Compound, Symmetry, System, measured, Theory, Remark, Result
ordered Si0.5Sn0.5, Pmm2, -, -, r2SCAN, -, computed gap between the highest occupied and lowest unoccupied levels 0.000 eV
ZnBeTe2, -, "slab model of the (010) surface, about 8 Å thick ({11-20} on the underlying hexagonal axes)", -, PBEsol, -, computed minimum direct energy gap 2.428 eV
hcp Ni, P63/mmc, "Zn substituting for Ni, 1 in 36", -, r²SCAN+rVV10, -, average DOS within approximately ±0.4 eV of the Fermi level 1.385 states/eV per atom; spin polarization around the Fermi energy -76.61 %; maximum local spin moment 0.739 μ_B
stishovite (SiO2), P42/mnm, "Cr substituting for Si, 1 in 16", -, HSE06, -, lattice parameter a 4.192 angstrom; length of lattice vector c 2.678 angstrom; average distance from the impurity site to the 6 nearest atoms 1.858 angstrom; change in cell volume per atom 1.184 %
AcLaBa2O4I2, Amm2, -, -, MACE-MPA-0 (machine-learned potential), -, bulk modulus B_0 36 GPa
Sr2SnO4, P42/ncm, "Pt substituting for Sn, 1 in 4", "undoped Sr2SnO4 (Cmce): optical gap 4.6 eV (roughly, at an unstated temperature, by optical absorption)", r²SCAN0, -, computed largest gap near E_F 3.938 eV; computed gap between the highest occupied and lowest unoccupied levels 3.938 eV
CaSrGe (110) surface, F-43m, 5.2 Å film, -, PBEsol, -, ionization potential 2.9 eV
SnZnBa2, Fm-3m, "Sr on the Ba site (Sr_{Ba}), 1 in 16", -, r²SCAN50, doubtful, computed largest gap near E_F 1.725 eV; computed gap between the highest occupied and lowest unoccupied levels 1.725 eV